First-principles data

orthorhombic Bi2CdSr2 (Cmc2_1) | MS0 | volume 35.5 Å³ per atom
tetragonal Cu2Pt4Sc2B (I4/mmm) | HSE06 | volume 14.6 Å³ per atom
trigonal Zn3Ga3Si2TaO14 (P321) | r²SCAN+D3(BJ) | volume 10.9 Å³ per atom
orthorhombic AlScGe (Cmcm) | HSE06 | volume 17.9 Å³ per atom
BaGa2Sb (P4mm) | HSE06 | volume 30.2 Å³ per atom
Al2PSb (R3m) | PBEsol | volume 24.5 Å³ per atom
cubic ordered Al0.25In0.75P (P-43m), uniaxial strain ∥ [111]: -1% | PBEsol | volume 23.9 Å³ per atom
trigonal Cd2Ag2Ba3As4 (P-3m1) | HSE06 | volume 27.9 Å³ per atom
tetragonal AgAlSe2 (silver aluminum selenide) (P4_2/m) | WC | volume 28.1 Å³ per atom [expt.: AgAlSe2 (I-42d): volume = 23.83 Å³/atom (diffraction)]
TiOsCoGa (F-43m) | HSEsol | volume 12.8 Å³ per atom
tetragonal CdSiN2 (I-42d) | r2SCAN | volume 11.8 Å³ per atom
tetragonal Ga3Rh2Ru (P4/mmm) | MS-PBEl | volume 13.5 Å³ per atom
monoclinic ordered Cd0.4Zn0.6O (Cm), uniaxial strain ∥ [100]: -1.2% | PBEsol | volume 13.2 Å³ per atom
monoclinic Ga2Au2SeTe3 (C2) | revPBE0+SOC | volume 29.0 Å³ per atom
tetragonal MgBaO2 (P4/nmm), 16 GPa | rigid-ion Morse (force field) | volume 13.3 Å³ per atom
tetragonal perovskite strontium hafnate, under biaxial strain of -0.75% in the (110) plane | r2SCAN | volume 13.5 Å³ per atom
trigonal Ga3In3S3TeSe2 (P31m) | r²SCAN+D3(BJ) | volume 26.5 Å³ per atom
cubic W2MoTa (Fm-3m) | HISS | volume 16.1 Å³ per atom
HfTiSi4 (C2/m) | r2SCAN | volume 15.0 Å³ per atom
hexagonal lanthanum oxide (P-3m1) | LDA | volume 15.6 Å³ per atom [expt.: La2O3 (Ia-3): volume = 18.62 Å³/atom (diffraction)]
tetragonal CdBaTe2 (I-4m2) | WC | volume 34.6 Å³ per atom
monoclinic BClBrI (P2_1/m), 3 GPa | PET-OMat-S+D3(BJ) (machine-learned potential) | volume 25.9 Å³ per atom
cubic SnPtPdSc (F-43m) | PET-MAD-S 1.6 (machine-learned potential) | volume 17.6 Å³ per atom
Mg2HfO4 (Fd-3m), at 4 GPa | PET-MAD-S 1.6 (machine-learned potential) | volume 11.1 Å³ per atom